First-principles data

[DFT-PBEsol] PbSnO3 (I4/mcm), +1.5% biaxial strain in the (001) plane: V/N = 13.7 Å³ per atom [experiment: unstrained PbSnO3 (Fd-3m): volume 15.39 Å³/atom (diffraction)]
[DFT-PBEsol] C2 N2 Nb1 Ti3 (R-3m), at 9 GPa: V/N = 9.6 Å³ per atom
[DFT-PBEsol] Ir3 Sc2 Ti2 (R-3m): V/N = 17.1 Å³ per atom
[DFT-PBEsol] Ir2AlInO8 (P-1): V/N = 10.8 Å³ per atom
[DFT (r2SCAN)] Ca3WO6 (Fm-3m), at 3 GPa: V/N = 13.5 Å³ per atom [experiment: Ca3WO6 (P21/c) at ambient pressure: volume 12.91 Å³/atom (diffraction)]
[DFT-PBEsol] LiScTaCoCu2Al3 (Pm), +0.8% biaxial strain in the (001) plane: V/N = 14.9 Å³ per atom
[DFT (r2SCAN)] C1 Hf1 In2 (P63/mmc): V/N = 18.5 Å³ per atom
[optB86b-vdW] S1 Se3 Sn1 Ti1 (Pm): V/N = 23.7 Å³ per atom
[DFT-PBEsol] Au2 Cs2 Hf1 Se4 (C222): V/N = 29.7 Å³ per atom
[r²SCAN+D3(BJ)] S1 Se1 Sn1 (Pm): V/N = 24.8 Å³ per atom
[hybrid DFT (HSE06)] Al4 Ge2 Ni1 Y1 (R-3m): V/N = 18.4 Å³ per atom
[rVV10] Pt5 Se6 Te4 (P-3m1): V/N = 23.5 Å³ per atom
[DFT (r2SCAN)] Ni4 Pd1 Ti1 (F-43m), -1.2% uniaxial strain along [001]: V/N = 11.9 Å³ per atom
[MACE-MPA-0 (machine-learned potential)] Pd5AuCu8 (Amm2), at 2.5 GPa: V/N = 13.5 Å³ per atom
[hybrid DFT (HSE06)] NiAgCu5 (R3m), +2% biaxial strain in the (0001) plane: V/N = 12.9 Å³ per atom
[SevenNet-l3i5 (machine-learned potential)] Ga3AlPSb3 (R3m): V/N = 27.2 Å³ per atom
[SevenNet-l3i5 (machine-learned potential)] WMoRu2 (P4/mmm): V/N = 15.0 Å³ per atom
[DFT-PBEsol] Ba6Bi3N2 (I4/mmm), -2% uniaxial strain along [110]: V/N = 35.5 Å³ per atom
[DFT-PBEsol] HgB4O7 (Cmcm): V/N = 8.4 Å³ per atom
[Stillinger-Weber (force field)] Cd3 Hg2 Se5 (Imm2): V/N = 27.9 Å³ per atom
[OFR2] Mo1 Nb2 Ru1 (P4/mmm): V/N = 16.0 Å³ per atom
[r²SCAN+D3(BJ)] ZrSeTe (P3m1): V/N = 28.2 Å³ per atom
[DFT-PBEsol] Ni4AgSn (C2/m): V/N = 12.8 Å³ per atom
[DFT (r2SCAN)] Cu2ZnGaTe4 (I-4), -0.5% uniaxial strain along [100]: V/N = 26.9 Å³ per atom
[SevenNet-l3i5 (machine-learned potential)] TiMnV4Mo2 (Pmmn), -1.6% biaxial strain in the (001) plane: V/N = 13.8 Å³ per atom
[MACE-MPA-0 (machine-learned potential)] Ca2NiAu3Ga4 (P-4m2), +3.6% biaxial strain in the (100) plane: V/N = 20.4 Å³ per atom
[DFT-PBEsol] Co1 Cu1 Ru2 Ti4 (Amm2): V/N = 13.7 Å³ per atom
[BEEF-vdW] Au1 Ge3 Sr1 (I4mm): V/N = 23.0 Å³ per atom
[EAM (force field)] Al2 Co1 Ni1 (Pmma), +1% biaxial strain in the (010) plane: V/N = 11.5 Å³ per atom
[DFT (r2SCAN)] NaBi (P63/mmc): V/N = 30.4 Å³ per atom
[hybrid DFT (HSE06)] Pb5S2SeTe2 (I4mm): V/N = 31.2 Å³ per atom
[SOGGA] Bi1 Pd2 (Cmc21): V/N = 18.2 Å³ per atom